r2SCAN+rVV10 gives Sn4ZrSe10 [P-3m1, no. 164] a calculated band gap E_g of 0.5 eV.
revPBE gives BaBe3O4 [P-62c] a lowest optical phonon frequency at Γ (imaginary shown as negative) of 84.13 cm-1.
DFT (PBE) gives zinc-blende MgSe an average volume per atom of 27 Å3/atom.
DFT (PBEsol) predicts that WB4 [Immm, no. 71] has a ΔH_f of -0.2 eV per atom.
PBE+D3(BJ) gives Mo2Re2S5Se3 [Cm, no. 8] a ΔH_f of -0.6 eV per atom.
DFT (PBEsol) predicts that Cd2ZnTe3 [Imm2, no. 44] has a lowest optical phonon frequency at Γ (imaginary shown as negative) of 36.21 cm-1.
PET-OMAD-S+D3(BJ) (machine-learned potential) predicts that HfSiC2 [R3m] has a lowest optical phonon frequency at Γ (imaginary shown as negative) of 126.4 cm-1.
HSE06@PBE predicts that RbBiF6 [R-3, no. 148] has a calculated E_g^dir of 5.514 eV.
DFT (PBEsol) gives ordered Sn0.5Ge0.25Si0.25 [Cm, no. 8] a DOS near E_F (about ±0.2 eV) of 0.372 states/eV per atom and an average electron speed at the Fermi level of 9.321 10⁵ m/s.
PBE+U predicts that KCuNiF5 [Imma] has a ΔH_f of -2.4 eV per atom.
DFT (r2SCAN) predicts that a nanosheet of CeOTe has a calculated band gap E_g of 0.0 eV.
When NbC (Fm-3m) is measured, the shear modulus is 167 GPa (average shear modulus), the Young's modulus is 580 GPa, the C11 is 620 GPa (rock salt, single crystal) and the C12 is 200 GPa (rock salt, single crystal). DFT (PBEsol) gives rock-salt NbC [Fm-3m] a DOS near E_F (about ±0.2 eV) of 0.360 states/eV per atom, an average electron speed at the Fermi level of 8.199 10⁵ m/s, a VRH shear modulus G of 219.5 GPa, a polycrystalline Young's modulus (Hill) of 536.3 GPa, a C11 of 719.3 GPa and a C12 of 122.0 GPa.
PET-OMAD-S (machine-learned potential) predicts that InTaC2 [P63mc, no. 186] has a VRH shear modulus G of 44.16 GPa, a polycrystalline Young's modulus (Hill) of 120.5 GPa, a C11 of 232.1 GPa, a C12 of 136.6 GPa, a C13 of 110.1 GPa and a C33 of 177.1 GPa.
DFT (PBE) predicts that Ge3Si7 [Cm] (+2.4% uniaxial strain along [100], other dimensions held) has a ⟨d_NN⟩ of 2.407 Å, a shortest Si nearest-neighbour distance of 2.388 Å and a longest Si bond length in the first coordination shell of 2.470 Å.
SevenNet-0 (machine-learned potential) gives FeB-type MnB ((001) in-plane biaxial strain of +3%) a strain energy E_s of 12.77 meV atom⁻¹ and a mean in-plane stress (negative in compression) of 8.187 GPa.
DFT (PBEsol) predicts that Sr2HfTiO6 [I4/m] has a volumetric mass density of 6.549 g cm⁻³, a ⟨d_NN⟩ of 2.095 Å, a lattice constant a of 5.599 Å, a c-axis lattice parameter of 8.050 Å and an average of the 6 shortest interatomic distances from the Hf site of 2.064 Å.
DFT (PBE) gives NaAgCl2 [P3m1] (remark: doubtful) a hole effective mass (harmonic mean over directions) of 1.550 m0.
PBE+D3 predicts that In2PN [R3m, no. 160] (remark: doubtful: it includes the strain energy of another functional's geometry) has a ΔH_f of 0.1 eV per atom.
DFT (LDA) predicts that a nanosheet of Hf2ZrS2Se4 has a calculated E_g^dir of 0.622 eV.
In experiments on TiO2 (anatase, I41/amd), the electron mass is 1 m_e (single crystal). AM05 gives TiO2 [P42/nmc, no. 137] an electron effective mass of 0.71 m0.
TPSS gives InSc5N6 [P-6m2, no. 187] a hole effective mass (harmonic mean over directions) of 0.301 m0.
In the lab, unstrained ZrO2 (monoclinic, P21/c) shows a smallest direct gap of 5.3 eV (electron energy loss spectroscopy). revPBE gives monoclinic ZrO2 [P21/c] (+1.6% biaxial strain in the (010) plane) a calculated E_g^dir of 3.839 eV.
DFT (PBE) gives InNbC2 [P63mc, no. 186] a calculated band gap E_g of 0.5 eV.
DFT (PBE) gives Zr6Co16Ga6Al [Fm-3m, no. 225] a total magnetic moment per atom of 0.2 μ_B/atom.